How well do first-principles methods describe C4H8N10O6 (P-1)?

Volume. Calculations give 9.48 Å³/atom with r2SCAN+rVV10. Experiment gives 9.88 Å³/atom (150 K, diffraction).